First-principles data

Within GGA-PBEsol, tetragonal K₂Mg₂PAs (space group P4mm) is found to have an elastic modulus C33 of 46.10 GPa, an elastic modulus C44 of 14.79 GPa, a Poisson's ratio (Hill) of 0.229, an aggregate compressional wave velocity V_P of 4.796 km s⁻¹, a transverse elastic wave velocity in the polycrystal of 2.844 km s⁻¹ and a Debye temperature from elastic constants of 319.5 K.
monoclinic MgRuO₄F (space group C2/m) was studied in SevenNet-l3i5 (machine-learned potential), where its atomic volume equals 16.5 Å³/atom.
fergusonite LaNbO₄ ((010) plane strained biaxially by -1%) was studied in GGA-PBEsol, where its static relative permittivity equals 23.3. In the lab, unstrained LaNbO4 (C2/c) shows a static permittivity of 19.3 (ceramic, microwave frequency).
Within MS-B86bl, orthorhombic NbMo₃ (space group Immm) (P = 8 GPa) is found to have an atomic volume of 15.6 Å³/atom.
TiNbAl4 (space group F-43m) (on the lattice of LuNbAl4) was studied in HSE, where its calculated energy gap equals 0.00 eV.
Within GGA-PBEsol, tetragonal ordered K₂S₀.₅Se₀.₅ (space group P4/mmm) is found to have an elastic modulus C33 of 34.11 GPa, an elastic modulus C44 of 8.46 GPa, a Poisson's ratio (Hill) of 0.290, an aggregate compressional wave velocity V_P of 3.846 km s⁻¹, a transverse elastic wave velocity in the polycrystal of 2.091 km s⁻¹ and a Debye temperature from elastic constants of 213.5 K.
tetragonal TaPtNi₂ (space group I4/mmm) was studied in HSE, where its density of states within about 0.2 eV of the Fermi energy equals 0.269 states/eV per atom and its mean Fermi velocity ⟨v_F⟩ equals 6.405 10⁵ m/s.
Within BEEF-vdW, MgPd2Sn (space group Fm-3m) is found to have a frequency of the lowest Γ-point optical mode (negative values denote imaginary frequencies) of 94.44 cm^-1.
Within HSE, monoclinic Ba₅SrS₂Se₄ (space group C2/m) is found to have a calculated density of 4.653 g/cc, a nearest-neighbor distance averaged over all atoms of 3.215 Å, a unit-cell edge length a of 23.89 Å, a b-axis length of 4.595 Å, a length of lattice vector c of 7.963 Å and a cell angle beta (conventional cell) of 109.5 deg.
Within HSE, FeNiO3 (space group R-3) is found to have an E_f of -1.30 eV/atom.
hexagonal ScTa₃Zr₂ (space group P6̄2m) was studied in PET-OMat-S (machine-learned potential) (remark: without LO-TO splitting), where its top zone-centre optical mode equals 234 cm^-1.
Within MACE-MPA-0 (machine-learned potential), Ga5In3Sb8 (space group P3m1) is found to have a bulk modulus of 45 GPa.
Within r²SCAN, orthorhombic Ta₃WCo₂ (space group Fmm2) ((001) plane strained biaxially by -0.75%) is found to have a maximum distance from W to its first-shell neighbors of 3.214 Å and a perpendicular strain ε_⊥ along the (001) normal of 0.815 %.
Within HSE, Sn3GeRuP4 (space group P1) is found to have a largest normal-mode wavenumber at the simulation cell's Brillouin-zone center of 385.5 cm^-1 and an energy relative to the composition-weighted average of Ge₄RuP₄ and Sn₄RuP₄ in their P1 forms of 26.70 meV atom⁻¹.
Within HSE, orthorhombic ScIn₂AlN₄ (space group Amm2) (P = 10 GPa) is found to have a calculated energy gap of 2.60 eV.
SrCoF6 (space group R-3m) (+2.25% uniaxial strain along [1-100]) was studied in PET-OMat-S (machine-learned potential), where its energy relative to the unstrained structure equals 0.438 meV atom⁻¹ and its axial stress under uniaxial loading (tensile positive) equals 0.402 GPa.
Within GGA-PBEsol, tetragonal TlHCl (space group I4/mmm) (remark: doubtful: two programs disagree under PBEsol) is found to have a frequency of the lowest Γ-point optical mode (negative values denote imaginary frequencies) of -44.83 cm^-1 and a n_e − n_o of -0.259.
Within r2SCAN-L, tetragonal NbTiZnIn (space group P4mm) is found to have an atomic volume of 17.4 Å³/atom.
Within MS-PBEl, monoclinic ZrPtSTeSe₂ (space group Cm) (remark: doubtful: it includes the strain energy of another functional's geometry) is found to have an energy relative to the composition-weighted average of ZrPtSSe₃ and ZrPtSTe₃ in their Pm forms of 26.26 meV atom⁻¹.
Within PET-OMAD-S (machine-learned potential), low quartz (SiO₂) (+6.75% shear deformation between [11̄00] and [0001]) (remark: without LO-TO splitting) is found to have a top zone-centre optical mode of 1151 cm^-1. Measurements on unstrained SiO2 (P3221) find a highest zone-centre phonon of 1157 cm⁻¹ (1.5 K, infrared reflectivity fit).
Within PET-OMAD-S (machine-learned potential), rhombohedral In₃Al₂P₄Sb (space group R3m) ((0001) plane strained biaxially by +1.5%) is found to have an atomic volume of 25.3 Å³/atom.
Within DFT-LDA, cubic ScCo₂Pb (space group Fm3̄m) is found to have an atomic volume of 14.5 Å³/atom.
Within TASK, MgHg5Se4Te2 (space group P31m) is found to have a calculated direct band gap of 0.534 eV.
Within BEEF-vdW, rhombohedral GaAu₂Sb (space group R3̄m) is found to have an E_f of -0.06 eV/atom.